Relaxed structures from a DFT study of interstitial Li in BaTiO3 (P4mm)

They can include metastable forms and reference structures, such as a clean host or a free molecule. Learned potentials proposed many of the starting structures, and made any amorphous part.

A periodic cell (Ba12LiO36Ti12, charge +1), relaxed in r2SCAN with forces of up to 0.29 eV/Å left:
61
Lattice="-3.972 -7.944 -4.1134 3.972 -7.944 4.1134 -7.944 3.972 4.1134" pbc="T T T"
Ti -5.991 -5.958 -2.169
O -2.008 -11.894 -2.021
O -3.962 -9.856 -2.012
O -5.886 -7.941 -1.989
Li -3.968 -7.945 -2.042
O -2.059 -7.939 -2
O -7.933 -5.982 -2.018
O -3.974 -6.031 -1.994
O -2.017 -3.983 -2.019
Ba -0.042 -11.933 -0.044
Ba -0.059 -7.939 -0.023
Ba -7.97 -3.983 -0.035
Ba -3.991 -3.998 -0.013
O -1.986 -13.913 0.108
O -5.946 -9.911 0.126
O -9.951 -5.952 0.096
O -5.96 -2.003 0.122
O -1.985 -1.978 0.104
O -2.002 -9.928 0.157
O -5.967 -5.963 0.159
O -2 -5.955 0.154
Ba -3.978 -7.932 0.318
Ti -9.969 -5.972 1.935
Ti -9.961 -1.991 1.942
Ti -1.997 -9.954 1.994
Ti -5.999 -9.934 1.962
Ti -6.033 -5.926 1.999
Ti -2.002 -5.933 1.999
Ti -5.999 -1.991 1.963
Ti -2.029 -1.987 1.95
O -5.954 -11.924 2.083
O -1.973 -11.936 2.125
O -7.947 -9.921 2.067
O -3.969 -9.94 2.14
O 0.002 -9.947 2.113
O -5.969 -7.943 2.139
O 1.958 -7.938 2.055
O -7.962 -5.939 2.109
O -3.956 -5.944 2.147
O 0.015 -5.942 2.106
O -5.968 -3.961 2.13
O -1.962 -3.947 2.121
O -7.959 -1.997 2.091
O -3.954 -1.972 2.1
O -5.964 0 2.093
O -1.974 -7.942 2.152
Ba -3.992 -7.951 4.117
Ba -0.004 -7.956 4.08
Ba -3.997 -3.965 4.062
Ba -0.006 -3.948 4.094
Ba -7.983 0.004 4.066
Ba -3.981 -0.001 4.079
O -5.993 -9.95 4.22
O -5.998 -5.967 4.209
O -1.968 -5.954 4.208
O -5.986 -1.964 4.2
Ti -6.02 -5.983 6.042
Ti -1.993 -5.987 6.043
Ti -6.023 -1.975 6.035
O -3.975 -5.978 6.166
Ba -4.013 -3.984 7.9

A periodic cell (Ba26LiO78Ti26, charge +1), relaxed in r2SCAN:
131
Lattice="11.9159 3.972 0 0 11.9159 -4.1134 3.972 0 12.3402" pbc="T T T"
Ti 1.976 9.923 -2.155
Ti 9.904 13.894 -2.158
Ti 5.947 9.94 -2.14
Ti 9.922 9.933 -2.147
O 1.962 7.965 -1.993
O 5.946 7.956 -1.987
O 7.943 9.945 -1.994
O 11.91 9.935 -1.992
O 3.953 9.956 -1.993
O 1.908 11.921 -1.982
O 5.957 11.927 -1.988
O 9.945 11.938 -1.994
O 7.958 13.922 -2.001
O 11.918 13.98 -1.985
Ba 3.963 3.975 -0.021
Ba 7.937 3.972 -0.03
Ba 3.959 7.949 -0.015
Ba 7.933 7.949 -0.021
Ba 11.909 7.942 -0.027
Ba 3.946 11.916 -0.008
Ba 7.936 11.919 -0.018
Ba 11.906 11.934 -0.009
O 1.969 1.976 0.116
O 5.95 1.986 0.127
O 9.935 5.947 0.109
O 1.975 5.957 0.126
O 5.954 5.955 0.122
O 5.949 9.931 0.12
O 9.927 9.931 0.124
O 1.973 9.935 0.162
O 9.929 13.909 0.16
Ti 9.909 5.963 1.947
Ti 1.978 1.992 1.955
Ti 5.938 1.985 1.967
Ti 1.969 5.953 1.965
Ti 5.937 5.951 1.961
Ti 1.993 9.902 2.002
Ti 5.954 9.925 1.961
Ti 9.924 9.928 1.962
Ti 9.89 13.88 2.002
O 3.955 1.971 2.115
O 1.961 3.955 2.117
O 5.949 3.966 2.117
O 10.004 3.973 2.129
Li 11.917 3.973 2.085
O 3.966 5.943 2.113
O 7.959 5.932 2.11
O 11.914 5.883 2.127
O 1.985 7.929 2.128
O 5.961 7.93 2.11
O 9.944 7.923 2.114
O 3.978 9.916 2.126
O 7.947 9.916 2.109
O 11.909 9.923 2.117
O 5.955 11.914 2.112
O 9.919 11.905 2.129
O 11.914 13.891 2.157
Ba 3.961 3.967 4.094
Ba 7.951 3.972 4.101
Ba 3.972 7.93 4.091
Ba 7.944 7.933 4.083
Ba 11.905 7.925 4.103
Ba 3.971 11.915 4.065
Ba 7.932 11.905 4.093
Ba 11.9 11.902 4.094
O 5.953 1.989 4.234
O 5.957 5.954 4.234
O 5.966 9.914 4.213
O 9.923 9.919 4.24
O 13.894 9.921 4.237
O 9.912 13.891 4.244
O 13.894 13.88 4.222
O 1.975 1.984 4.275
O 9.93 5.953 4.281
Ba 11.902 3.974 4.466
Ti 5.971 9.903 6.045
Ti 5.944 1.987 6.076
Ti 5.936 5.951 6.074
Ti 9.882 5.991 6.122
Ti 13.903 5.986 6.117
Ti 9.922 9.937 6.079
Ti 13.888 9.928 6.075
Ti 9.914 13.899 6.081
Ti 13.874 13.874 6.051
O 3.979 1.997 6.241
O 7.938 1.98 6.239
O 5.958 3.978 6.226
O 3.969 5.965 6.226
O 7.936 5.969 6.246
O 5.958 7.944 6.223
O 13.904 7.957 6.245
O 3.968 9.915 6.188
O 7.937 9.926 6.225
O 11.909 9.93 6.232
O 5.965 11.916 6.187
O 9.916 11.915 6.236
O 13.89 11.916 6.226
O 11.909 13.895 6.223
O 9.918 3.971 6.277
O 13.907 3.972 6.273
O 11.921 5.971 6.274
O 9.917 7.952 6.252
Ba 3.964 11.914 7.899
Ba 3.972 3.987 8.209
Ba 7.935 3.982 8.211
Ba 11.902 3.974 8.247
Ba 3.962 7.95 8.199
Ba 7.928 7.955 8.22
Ba 11.897 7.961 8.215
Ba 7.928 11.914 8.204
Ba 11.902 11.914 8.209
O 5.964 1.999 8.332
O 13.896 5.983 8.338
O 5.939 9.941 8.344
O 13.906 13.912 8.34
O 5.947 5.97 8.357
O 9.911 5.973 8.362
O 9.916 9.94 8.359
O 13.897 9.942 8.356
Ti 5.968 2.006 10.162
Ti 5.942 5.961 10.195
Ti 9.909 5.967 10.202
Ti 13.874 5.984 10.167
O 3.968 2.003 10.305
O 7.936 1.992 10.344
O 5.955 3.978 10.339
O 9.923 3.976 10.346
O 13.884 3.974 10.299
O 11.91 5.971 10.337
O 13.894 7.952 10.341
O 7.932 5.971 10.352

A periodic cell (Ba12LiO36Ti12, charge +1), relaxed in HSE06 with forces of up to 0.21 eV/Å left:
61
Lattice="-3.972 -7.944 -4.1134 3.972 -7.944 4.1134 -7.944 3.972 4.1134" pbc="T T T"
Ti -5.994 -5.962 -2.191
O -2.006 -11.891 -2.013
O -3.957 -9.854 -2.007
O -5.883 -7.941 -1.993
Li -3.971 -7.945 -2.046
O -2.06 -7.938 -1.994
O -7.925 -5.984 -2.013
O -3.969 -6.033 -1.991
O -2.014 -3.986 -2.014
Ba -7.971 -3.982 -0.054
Ba -0.058 -7.938 -0.034
Ba -3.997 -4 -0.033
O -1.986 -13.906 0.131
O -9.944 -5.954 0.118
O -5.96 -2.005 0.149
O -1.988 -1.982 0.126
O -5.947 -9.911 0.157
O -2.002 -9.932 0.188
O -5.969 -5.957 0.192
O -1.998 -5.953 0.187
Ba -3.996 -7.928 0.347
Ti -6.006 -9.934 1.943
Ti -9.978 -5.973 1.909
Ti -9.97 -1.996 1.915
Ti -6.008 -1.994 1.94
Ti -2.032 -1.987 1.926
Ti -1.998 -9.96 1.977
Ti -6.046 -5.926 1.981
Ti -2.005 -5.93 1.985
O -5.955 -11.922 2.093
O -1.971 -11.94 2.124
O -7.943 -9.925 2.079
O -3.96 -9.936 2.143
O 0.008 -9.946 2.12
O -5.964 -7.943 2.146
O -1.98 -7.942 2.145
O 1.965 -7.937 2.063
O -7.962 -5.934 2.119
O 0.021 -5.942 2.11
O -5.963 -3.961 2.138
O -1.961 -3.943 2.125
O -7.957 -1.998 2.097
O -3.945 -1.97 2.107
O -5.961 0.001 2.096
O -3.947 -5.945 2.15
Ba -3.993 -3.968 4.048
Ba -7.978 0.009 4.05
Ba -7.977 -7.956 4.053
Ba -0.014 -7.955 4.057
Ba -3.994 -7.947 4.105
Ba -0.02 -3.945 4.077
Ba -3.973 0.002 4.067
O -5.99 -9.949 4.24
O -6 -5.967 4.23
O -1.964 -5.957 4.234
O -5.984 -1.962 4.223
Ti -6.029 -5.988 6.017
Ti -1.999 -5.99 6.021
Ti -6.033 -1.974 6.011
O -3.97 -5.978 6.173
Ba -4.008 -3.993 7.865

A periodic cell (Ba12LiO36Ti12, net moment 1 μB), relaxed in HSE06 with forces of up to 0.18 eV/Å left:
61
Lattice="-3.972 -7.944 -4.1134 3.972 -7.944 4.1134 -7.944 3.972 4.1134" pbc="T T T"
Ti -5.983 -5.96 -2.187
O -2.025 -11.895 -2.023
O -3.975 -9.852 -1.999
O -5.892 -7.942 -1.996
Li -3.982 -7.947 -2.043
O -2.075 -7.943 -1.997
O -7.924 -5.978 -2.011
O -3.984 -6.038 -1.981
O -2.032 -3.988 -2.022
Ba -0.051 -7.936 -0.039
Ba -7.96 -3.977 -0.044
Ba -3.987 -4.002 -0.024
O -1.987 -13.905 0.124
O -5.948 -9.91 0.149
O -9.947 -5.953 0.111
O -5.96 -2.003 0.131
O -1.988 -1.983 0.118
O -2.004 -9.928 0.182
O -5.97 -5.96 0.178
O -2.001 -5.955 0.177
Ba -3.981 -7.925 0.364
Ti -9.952 -5.967 1.915
Ti -9.949 -1.993 1.923
Ti -5.984 -1.991 1.946
Ti -2.016 -1.991 1.928
Ti -1.98 -9.959 1.984
Ti -5.985 -9.936 1.952
Ti -6.016 -5.926 1.986
Ti -1.981 -5.936 1.986
O -5.965 -11.919 2.089
O -1.974 -11.94 2.124
O -3.97 -9.933 2.145
O -0.007 -9.946 2.124
O -5.975 -7.945 2.141
O -1.981 -7.942 2.147
O 1.95 -7.939 2.059
O -7.988 -5.94 2.118
O 0.003 -5.944 2.115
O -5.976 -3.965 2.132
O -1.964 -3.944 2.122
O -7.985 -2.001 2.098
O -3.946 -1.975 2.107
O -5.969 0.003 2.092
O -3.96 -5.95 2.153
Ba -3.986 -3.969 4.04
Ba -7.973 0.008 4.047
Ba -7.975 -7.957 4.055
Ba -0.003 -7.955 4.07
Ba -3.981 -7.949 4.118
Ba -0.006 -3.943 4.084
Ba -3.964 0.001 4.065
O -5.995 -9.947 4.233
O -6.004 -5.967 4.224
O -1.967 -5.954 4.221
O -5.987 -1.963 4.215
Ti -6.008 -5.984 6.025
Ti -1.982 -5.99 6.029
Ti -6.007 -1.969 6.017
O -3.995 -5.975 6.176
O -3.998 -1.98 6.192
Ba -4.004 -3.989 7.865

A periodic cell (Ba12LiO36Ti12, charge +1), relaxed in DD-RSH-CAM with forces of up to 0.17 eV/Å left:
61
Lattice="-3.972 -7.944 -4.1134 3.972 -7.944 4.1134 -7.944 3.972 4.1134" pbc="T T T"
Ti -5.994 -5.962 -2.195
O -2.01 -11.889 -2.019
O -3.955 -9.85 -2.009
O -5.88 -7.94 -1.997
Li -3.97 -7.945 -2.043
O -2.064 -7.936 -2.001
O -7.924 -5.989 -2.014
O -3.969 -6.037 -1.996
O -2.016 -3.984 -2.022
Ba -7.972 -3.983 -0.066
Ba -0.062 -7.936 -0.031
Ba -3.99 -4.003 -0.028
O -1.985 -13.907 0.138
O -9.945 -5.956 0.124
O -1.988 -1.984 0.134
O -5.948 -9.912 0.168
O -2 -9.933 0.2
O -5.971 -5.956 0.205
O -1.996 -5.952 0.199
O -5.959 -2.008 0.16
Ba -3.991 -7.925 0.338
Ti -6.005 -9.934 1.943
Ti -9.977 -5.971 1.904
Ti -9.971 -1.995 1.91
Ti -6.006 -1.993 1.941
Ti -2.03 -1.987 1.923
Ti -1.997 -9.96 1.979
Ti -6.045 -5.925 1.984
Ti -2.003 -5.928 1.986
O -5.959 -11.922 2.09
O -1.966 -11.94 2.126
O -7.943 -9.926 2.077
O -3.959 -9.94 2.141
O 0.009 -9.949 2.119
O -5.97 -7.943 2.143
O -1.975 -7.942 2.147
O 1.964 -7.937 2.06
O -7.962 -5.93 2.117
O 0.023 -5.94 2.111
O -5.97 -3.96 2.136
O -1.957 -3.941 2.128
O -7.957 -1.999 2.091
O -3.942 -1.968 2.107
O -5.964 0.002 2.092
O -3.945 -5.941 2.152
Ba -7.981 -7.956 4.046
Ba -3.996 -3.969 4.042
Ba -7.984 0.006 4.046
Ba -0.01 -7.956 4.054
Ba -3.995 -7.948 4.093
Ba -0.015 -3.946 4.081
Ba -3.973 0.001 4.066
O -5.992 -9.95 4.246
O -6.003 -5.967 4.238
O -1.963 -5.957 4.24
O -5.985 -1.961 4.231
Ti -6.031 -5.987 6.014
Ti -1.996 -5.989 6.017
Ti -6.034 -1.973 6.009
O -3.969 -5.981 6.169
Ba -4.014 -3.996 7.87

A periodic cell (Ba12LiO36Ti12, net moment 1 μB), relaxed in DD-RSH-CAM with forces of up to 0.15 eV/Å left:
61
Lattice="-3.972 -7.944 -4.1134 3.972 -7.944 4.1134 -7.944 3.972 4.1134" pbc="T T T"
Ti -5.955 -5.963 -2.197
O -3.953 -9.851 -2.01
O -5.879 -7.934 -2.01
Li -3.985 -7.947 -2.039
O -2.096 -7.946 -2.015
O -7.924 -5.96 -2.012
O -4.008 -6.038 -1.988
O -2.054 -3.98 -2.032
Ba -3.965 -11.871 -0.028
Ba -0.078 -7.947 -0.044
Ba -7.949 -3.974 -0.047
Ba -3.981 -4.009 -0.021
O -1.989 -13.899 0.131
O -9.954 -5.942 0.101
O -5.951 -2.011 0.09
O -1.972 -1.986 0.113
O -5.935 -9.909 0.181
O -2.003 -9.926 0.24
O -5.968 -5.986 0.204
O -2.011 -5.962 0.22
Ba -3.967 -7.937 0.36
Ti -9.963 -5.97 1.883
Ti -9.943 -1.994 1.893
Ti -2.018 -2 1.916
Ti -1.958 -9.963 2.04
Ti -5.959 -9.927 1.972
O 1.944 -7.931 2.041
Ti -6.01 -5.908 1.999
Ti -1.974 -5.939 2.005
Ti -5.972 -1.988 1.972
O -5.972 -11.904 2.102
O -1.963 -11.946 2.135
O 0 -9.937 2.125
O -8.011 -5.957 2.111
O 0.01 -5.948 2.105
O -5.985 -4.067 2.145
O 1.935 -3.954 2.07
O -1.94 -3.949 2.125
O -8.091 -2.003 2.089
O -3.861 -1.965 2.113
O -5.969 0.109 2.094
O -3.984 -9.938 2.161
O -5.977 -7.988 2.161
O -1.977 -7.932 2.167
O -3.963 -5.966 2.175
Ba -7.989 -7.948 4.042
Ba -3.968 -3.964 4.045
Ba -7.99 0.004 4.029
Ba -3.971 -7.951 4.119
Ba 0.001 -7.96 4.062
Ba -3.946 0.003 4.071
O -6.025 -9.951 4.214
O -6.02 -5.979 4.225
O -1.956 -5.927 4.228
O -6 -1.963 4.185
Ti -5.998 -5.984 6.01
Ti -1.943 -5.989 6.029
Ti -6.006 -1.969 5.985
O -4.027 -5.954 6.156
O -4.036 -1.983 6.172
Ba -4.013 -3.982 7.859
